DFT results

When Ru2P (Pnma) is measured, the volume is 13.09 Å³/atom (diffraction). DFT (r2SCAN) gives Ru2P (diruthenium phosphide) (space group Pnma) (spin-paired calculation) a mean atomic volume of 13.1 Å^3/atom.

DFT (r2SCAN) gives Hf2ZrAl (space group P6_3/mmc) a magnetic moment per atom of 0.00 Bohr magnetons per atom.

DFT (r2SCAN) gives Ga2GeO5 (space group Cmcm) (temperature: 300, carriers: electrons, doping: 19) a longitudinal modulus M passed to AMSET of 316 GPa.

DFT (r2SCAN) gives a Ca5Ge3O11(01-1) slab (space group P-1) an ionization potential of 5.90 eV.

DFT (r2SCAN) gives Gd8TaNb7O32 (space group C2) (remark: the magnetic order is undecided) a magnetic moment per atom of 0.00 Bohr magnetons per atom.

HSE06, as a correction to r2SCAN+rVV10 predicts that a Cu2ZnSiTe2Se2(111) slab (space group P1) (remark: from the mean of two faces 0.5 eV apart; a learned potential puts a cut that couldn't be used 0.12 J/m² lower) has a HSE06 ionisation potential (IP) for the lowest-energy facet of 5.98 eV and an electron affinity χ calculated with HSE06 of 4.08 eV.

DFT (r2SCAN) predicts that TiCu2 (space group Cmcm) (spin-paired calculation) has a crystal density of 7.42 g/cm3, a cohesive energy per atom of 4.27 eV atom⁻¹ and a DOS at the Fermi level of 0.387 per eV per atom.

DFT (r2SCAN) predicts that Cu4Hg8AuGa3S16 (space group I-4) has a bulk modulus B0 of 69 GPa.

DFT (r2SCAN) predicts that Pd5Pb2 (space group P4/mmm) has a mean atomic volume of 18.3 Å^3/atom.

r2SCAN+rVV10 predicts that the (20-21) surface of Hf3Sn (space group P63/mmc) has a vacuum work function of 4.16 eV.

DFT (r2SCAN) predicts that BiInO4 (space group P2_1/c) has a magnetic moment per atom of 0.00 Bohr magnetons per atom.

DFT (r2SCAN) predicts that Pt15IrSe16 (space group Fmmm) has a magnetic moment per atom of 0.00 Bohr magnetons per atom.

DFT (r2SCAN) gives Pd7Cu (space group Fm-3m) (remark: the magnetic order is undecided) a maximum local magnetic moment of 0.27 μB, a magnetisation μ0M of 0.18 T, a magnitude of the spin polarisation P at the Fermi energy of 25 % and an energy of the lowest non-ferromagnetic order relative to the ferromagnetic state of 4 meV per magnetic atom.

DD-r2SCANH with spin-orbit coupling gives Ag2MgSiS4 (space group Pc) a DD-r²SCANH Eg(min. direct) − Eg(fundamental) of 0.11 eV.

DFT (r2SCAN) gives a HoPd2In7(116) slab (space group I4/mmm) (remark: on (116), next to Ho and In) a r2SCAN dissociative adsorption energy of H2S (adjacent fragments) of -0.93 eV.

r2SCAN+rVV10 predicts that Mg6GeO8 (space group Fm-3m) has a magnetic moment per atom of 0.00 Bohr magnetons per atom.